Computed values

DFT (PBE) run on BaCaNb₂O₆ (barium calcium niobium oxide) in P4/mmm (remark: doubtful) finished: density of electronic states g(E) within roughly 0.2 eV on either side of the Fermi level = 0.244 states/eV per atom
DFT (r2SCAN) run on rock-salt titanium mononitride in Fm3̄m, +0.5% uniaxial strain along [111] finished: density of electronic states g(E) within roughly 0.2 eV on either side of the Fermi level = 0.414 states/eV per atom, average Fermi velocity = 7.209 10⁵ m/s
DFT (PBE) run on Rh₂Co₃Al₅ intermetallic in P6̄m2 finished: density of electronic states g(E) within roughly 0.2 eV on either side of the Fermi level = 0.801 states/eV per atom, spin polarisation near the Fermi level = -23.46 %, highest spin magnetic moment among all atomic sites = 1.945 μB
AM05 run on cobalt aluminide in Pm3̄m, on the lattice of RuAl finished: density of electronic states g(E) within roughly 0.2 eV on either side of the Fermi level = 0.588 states/eV per atom, average Fermi velocity = 2.762 10⁵ m/s, highest spin magnetic moment among all atomic sites = 0.000 μB
DFT-LDA run on Cu₂PdH₂ (copper palladium hydride) in I4/mmm, on the lattice of Li2PdH2 finished: density of electronic states g(E) within roughly 0.2 eV on either side of the Fermi level = 0.236 states/eV per atom
vdW-DF run on NiFe intermetallic in P4/nmm finished: density of electronic states g(E) within roughly 0.2 eV on either side of the Fermi level = 0.864 states/eV per atom, average Fermi velocity = 3.131 10⁵ m/s, spin polarisation near the Fermi level = -50.08 %, highest spin magnetic moment among all atomic sites = 2.581 μB [experimental value: NiFe (alloy, Fm-3m): ordered moment 2.6 μB (for Fe, neutron diffuse scattering)]
DFT-LDA run on TiPdTe4 in P-3m1 finished: density of electronic states g(E) within roughly 0.2 eV on either side of the Fermi level = 0.529 states/eV per atom
DFT (r2SCAN) run on ScNbSe₂Te₂ in P6̄m2 finished: density of electronic states g(E) within roughly 0.2 eV on either side of the Fermi level = 0.968 states/eV per atom
LDA (VWN) run on ScTaP2Cl2 in P-6m2 finished: density of electronic states g(E) within roughly 0.2 eV on either side of the Fermi level = 0.596 states/eV per atom
DFT (PBEsol) run on Sn₂GePb in I2₁2₁2₁ finished: density of electronic states g(E) within roughly 0.2 eV on either side of the Fermi level = 0.136 states/eV per atom
DFT (PBE) run on AuGaO₂ (gold gallium oxide) in P4mm finished: density of electronic states g(E) within roughly 0.2 eV on either side of the Fermi level = 0.324 states/eV per atom, average Fermi velocity = 2.219 10⁵ m/s
DFT-LDA run on Sc₂TaNbSe₆ (scandium tantalum niobium selenide) in R3, at 2 GPa finished: density of electronic states g(E) within roughly 0.2 eV on either side of the Fermi level = 0.489 states/eV per atom